Calculated properties

We ran DFT (PBEsol) on NbRu in R-3m and found that its N(E) within ~0.2 eV of EF is 1.233 states/eV per atom and its avg. Fermi velocity vF is 4.409 10⁵ m/s.

We ran DFT (PBEsol) on Ru₃VZr₂Si₃ in Amm2 and found that its E_f is -0.82 eV atom⁻¹.

We ran DFT (PBEsol) on SrSc2SnO6 in R32 (remark: doubtful) and found that its harmonic average of the effective mass of holes over crystal directions is 1.535 m0.

When tetragonal hafnia (+3% uniaxial strain along [001]) is calculated with HSE06@PBE, the calculated direct band gap is 6.595 eV. Experimentally, unstrained HfO2 (monoclinic, P21/c) has a smallest direct gap of 5.61 eV (powder, 300 K, diffuse reflectance).